Simulation summary

cubic AuCu4Pd (space group F-43m)
functional: r²SCAN+SOC
formation energy: -0.04 eV atom⁻¹

TaAu5 (space group C2/m), +1.5% biaxial strain in the (001) plane
functional: r2SCAN
remark: without LO-TO splitting
highest phonon wavenumber at q = 0 (without LO–TO splitting): 153 1/cm

cubic Lu4C3 (space group I-43d)
functional: SCAN
calculated smallest valence-to-conduction band gap at the same k-point: 0.748 eV

Ti2Zn2C (space group R-3m)
functional: PBEsol
min. optical phonon freq. at Γ (imag. as negative): 89.38 1/cm

Cr3Si-type Ti3Pt, shear strain of +4.5% between the [001] and [110] directions
functional: PET-OMat-S (machine-learned potential)
remark: without LO-TO splitting
highest phonon wavenumber at q = 0 (without LO–TO splitting): 328 1/cm

trigonal Mg2CdO3 (space group P-3m1)
functional: GW (G0W0@r²SCAN)
calculated smallest valence-to-conduction band gap at the same k-point: 4.172 eV

Al2H5F (space group C2)
functional: r2SCAN
compression modulus: 38 GPa

orthorhombic RbKAuAs (space group Ama2)
functional: PBEsol
G_VRH: 9.27 GPa
Hill-averaged Young's modulus: 24.29 GPa
energy relative to the P21/m phase: 2.38 meV per atom
ν_VRH: 0.310
speed of sound (longitudinal, polycrystalline): 2.491 km s⁻¹

tetragonal HgTe (space group P42/mnm), +1.5% (001) biaxial strain
functional: LDA
min. optical phonon freq. at Γ (imag. as negative): 15.72 1/cm

orthorhombic Ti2TaMoSi4 (space group Pmm2)
functional: LDA
remark: doubtful: it includes the strain energy of another functional's geometry
formation energy: -0.43 eV atom⁻¹

tetragonal Pt2CuGa (space group P4/mmm)
functional: r²SCAN+rVV10
density of states N(E) averaged over approximately EF ± 0.2 eV: 0.192 states/eV per atom
⟨vF⟩: 5.511 10⁵ m/s

tetragonal SrSeO4 (space group I41/amd)
functional: HISS+SOC
calculated band-gap energy: 6.97 eV

RbLiCdF6 (space group P312)
functional: r²SCAN+SOC
atomic volume: 16.9 Å^3/atom

rhombohedral Cd3BeS3Te (space group R3m)
functional: PBEsol
G_VRH: 21.74 GPa
Hill-averaged Young's modulus: 58.22 GPa
second-order elastic constant C11: 90.45 GPa
second-order elastic constant C12: 42.76 GPa
second-order elastic constant C13: 43.17 GPa

BaZnO2 (space group Cmcm), +1% biaxial strain in the (010) plane
functional: rigid-ion Morse (force field)
atomic volume: 15.6 Å^3/atom
experiment: unstrained BaZnO2 (P3121): volume = 16.84 Å³/atom (diffraction)

orthorhombic ordered Mg0.25Hg0.75S0.75Te0.25 (space group Pmn21)
functional: r2SCAN
remark: without LO-TO splitting
highest phonon wavenumber at q = 0 (without LO–TO splitting): 339 1/cm

tetragonal Nb2PtAu (space group P4/mmm)
functional: r2SCAN
direction-averaged ωp: 6.004 eV
in-plane Drude plasma frequency: 6.386 eV
Drude plasma frequency for light polarized along c: 5.157 eV
ρ × λ (directional average): 8.909 10⁻¹⁶ Ω m²
ρ0λ within the basal plane: 7.734 10⁻¹⁶ Ω m²
product of resistivity and electron mean free path along the c direction: 12.79 10⁻¹⁶ Ω m²

tetragonal Pt5AgSi (space group P4/mmm)
functional: MS-PBEl
atomic volume: 15.3 Å^3/atom

tetragonal IrNi2MgB (space group P4/mmm)
functional: r2SCAN
formation energy: -0.33 eV atom⁻¹

tetragonal Cs2HgGeSe4 (space group I-42m), under uniaxial strain of -3.6% in the [110] direction
functional: r²SCAN50+SOC
calculated smallest valence-to-conduction band gap at the same k-point: 4.689 eV

tetragonal ordered Cs0.5K0.5MgSb0.25P0.75 (space group I4mm)
functional: GW (G0W0@r²SCAN)
calculated smallest valence-to-conduction band gap at the same k-point: 2.295 eV

orthorhombic TaNbPt (space group Fmmm)
functional: r2SCAN
density of states N(E) averaged over approximately EF ± 0.2 eV: 0.759 states/eV per atom
direction-averaged ωp: 3.579 eV
ρ × λ (directional average): 14.62 10⁻¹⁶ Ω m²

orthorhombic Rb2PN5 (space group Fmmm)
functional: HSE06+BSE
EB of the lowest-lying direct exciton: 2.498 eV

trigonal NiAuPb2 (space group P-3m1), -1.2% (10-10) biaxial strain
functional: N12-SX
density of states N(E) averaged over approximately EF ± 0.2 eV: 0.397 states/eV per atom
⟨vF⟩: 9.877 10⁵ m/s

rhombohedral LuScB2O6 (space group R-3), under uniaxial strain of -0.5% in the [0001] direction
functional: PBEsol
energy difference ΔE with respect to the unstrained lattice: 0.108 meV per atom
longitudinal stress in uniaxial tension (+) or compression (−): -0.656 GPa

rhombohedral Na2HfWO6 (space group R-3)
functional: PBEsol
remark: doubtful: two programs disagree under PBEsol
min. optical phonon freq. at Γ (imag. as negative): 22.66 1/cm

L12 TiPd3 (space group Pm-3m)
functional: PBEsol
min. optical phonon freq. at Γ (imag. as negative): 143.8 1/cm
dimensionless electron–phonon coupling λel-ph: 0.069
electron mean free path (EMFP) at 300 K: 44.82 nm

MoAlGe (space group P3212), on the lattice of MoSiGe
functional: r²SCAN+rVV10
density of states N(E) averaged over approximately EF ± 0.2 eV: 0.554 states/eV per atom

tetragonal B2NAs (space group P-4m2), under uniaxial strain of -0.8% in the [001] direction
functional: r2SCAN
atomic volume: 9.5 Å^3/atom

Ta3CrMo2 (space group P4/mmm), on the lattice of Ta3WMo2
functional: PBEsol
min. optical phonon freq. at Γ (imag. as negative): 62.28 1/cm

tetragonal CaGa2Al2 (space group P4/nmm)
functional: PBEsol
density of states N(E) averaged over approximately EF ± 0.2 eV: 0.222 states/eV per atom

Ge2As2Te5 (space group P-3m1), -1.6% biaxial strain in the (10-10) plane
functional: HSE06
calculated smallest valence-to-conduction band gap at the same k-point: 0.499 eV